Measurements on InN (P63mc) find a volume of 15.39 Å³/atom (diffraction).
Task: estimate the revPBE result for rocksalt InN (Fm-3m, #225).
Answer: volume per atom 13 A^3/atom

Task: estimate the PBEsol result for the Sc-Cd compound ScCd4 (I4/m, #87) (uniaxial strain ∥ [001]: -1%).
Answer: volume per atom 20 A^3/atom

In experiments on unstrained ZnSe (P63mc), the volume is 22.39 Å³/atom (diffraction).
Q: What does Stillinger-Weber (force field) give for wurtzite ZnSe (P63mc, #186) ((0001) in-plane biaxial strain of -1.5%)?
A: The volume per atom is 22 A^3/atom.

Q: What does PBEsol give for the Ta-Nb-Cr compound TaNbCr4 (F-43m, #216) ((001) in-plane biaxial strain of +2%)?
A: The volume per atom is 14 A^3/atom.

Task: estimate the PBE result for GeSi7 (P-43m) (-1.2% biaxial strain in the (001) plane).
Answer: volume per atom 21 A^3/atom

Task: estimate the MACE-MPA-0 (machine-learned potential) result for HfTiSe4 (hafnium titanium selenide) (P21/m, #11).
Answer: volume per atom 22 A^3/atom

Experiment gives unstrained ZnNaF3 (Pnma) a volume of 11.72 Å³/atom (293 K, diffraction).
Q: What does r²SCAN give for perovskite ZnNaF3 ((001) in-plane biaxial strain of -3%)?
A: The volume per atom is 11 A^3/atom.

Q: What does PBEsol give for GaInNSb (P3m1, #156)?
A: The volume per atom is 21 A^3/atom.

Experiment gives Ba2SiO4 (Pnma) at ambient pressure a volume of 15.84 Å³/atom (diffraction).
Q: What does rigid-ion Morse (force field) give for orthorhombic Ba2SiO4 (Pnma) (at 2 GPa)?
A: The volume per atom is 16 A^3/atom.

Measurements on Li2CdPb (Fm-3m) find a volume of 18.71 Å³/atom (diffraction).
Q: What does revPBE give for the Li-Cd-Pb compound Li2CdPb (Fm-3m, #225)?
A: The volume per atom is 21 A^3/atom.

Task: estimate the PET-OMAD-S (machine-learned potential) result for Al2ScB5As8 (Cm, #8).
Answer: volume per atom 17 A^3/atom

Task: estimate the GFN1-xTB (tight binding) result for NbSi6C7 (R3m).
Answer: volume per atom 12 A^3/atom

Task: estimate the LDA result for Cs2Zn3ZrF12 (R-3m).
Answer: volume per atom 16 A^3/atom

Q: What does SevenNet-l3i5 (machine-learned potential) give for Sc2AgCuCl8 (scandium silver copper chloride) (P-4, #81) ((110) in-plane biaxial strain of +4.5%)?
A: The volume per atom is 32 A^3/atom.

Q: What does PBE+U give for Mg3ZnO4 (magnesium zinc oxide) (Pm-3m, #221)?
A: The volume per atom is 10 A^3/atom.

Q: What does PBEsol give for ZrHfCN (P2/m, #10) (uniaxial strain ∥ [001]: -0.5%)?
A: The volume per atom is 12 A^3/atom.

Task: estimate the r²SCAN result for the Mo-Al compound MoAl (Cmmm, #65).
Answer: volume per atom 15 A^3/atom

Task: estimate the PBEsol result for Pb3S2Se (I4/mmm).
Answer: volume per atom 27 A^3/atom

Q: What does PET-OMat-S (machine-learned potential) give for Hf4TiSi5 (Immm)?
A: The volume per atom is 19 A^3/atom.

Task: estimate the r2SCAN+D3(BJ) result for Mo4S7Se (Cm, #8) ((100) in-plane biaxial strain of -0.8%).
Answer: volume per atom 18 A^3/atom

Task: estimate the PET-MAD-S 1.6+D3(BJ) (machine-learned potential) result for InGaAlAs3 (indium gallium aluminum arsenide) (Pmm2, #25).
Answer: volume per atom 24 A^3/atom

Task: estimate the PBEsol result for the Fe-Pt-Co compound Fe2Pt3Co3 (P4mm, #99).
Answer: volume per atom 13 A^3/atom

Q: What does PBE give for the Ag-Cu-Sn compound Ag11CuSn4 (Pmm2, #25) ((001) in-plane biaxial strain of -1.2%)?
A: The volume per atom is 19 A^3/atom.

Q: What does MACE-MPA-0 (machine-learned potential) give for HfWCSn (R3m)?
A: The volume per atom is 16 A^3/atom.

Q: What does PET-OMat-S (machine-learned potential) give for GaInPAs (P3m1, #156) (uniaxial strain ∥ [0001]: -1%)?
A: The volume per atom is 25 A^3/atom.

Task: estimate the PBEsol result for ZrVRe (Imma).
Answer: volume per atom 17 A^3/atom

As measured, Hg (P21/c) has a volume of 45.13 Å³/atom (diffraction).
Q: What does optB88-vdW give for face-centered cubic Hg?
A: The volume per atom is 31 A^3/atom.

Experimentally, WSe2 (P63/mmc) has a volume of 20.26 Å³/atom (diffraction).
Task: estimate the GFN1-xTB (tight binding) result for 2H-WSe2.
Answer: volume per atom 19 A^3/atom

Task: estimate the SevenNet-0 (machine-learned potential) result for CoRuNi2Ge4 (cobalt ruthenium nickel germanide) (Pm, #6) (uniaxial strain ∥ [010]: -1.2%) (remark: doubtful: it relaxed to a cell whose proportions differ from the given one's by over 8%).
Answer: volume per atom 14 A^3/atom

Task: estimate the optB88-vdW result for GeSi2C2Sn (Cm, #8) (uniaxial strain ∥ [010]: +0.5%).
Answer: volume per atom 16 A^3/atom

In the lab, unstrained NaF (Fm-3m) shows a volume of 12.44 Å³/atom (303 K, diffraction).
Q: What does PBE give for rock-salt NaF (Fm-3m) (+2% uniaxial strain along [110])?
A: The volume per atom is 13 A^3/atom.

Q: What does PBE+D3(BJ) give for InGa3Te4 (indium gallium telluride) (P3m1, #156) (uniaxial strain ∥ [1-100]: -1%)?
A: The volume per atom is 31 A^3/atom.